How well do first-principles methods describe CsEuF3 (Pm-3m)?

Lattice constant a
- experiment: 4.777 Å (powder)
- experiment: 4.78 Å
- calculated, DFT-PBEsol: 4.743 Å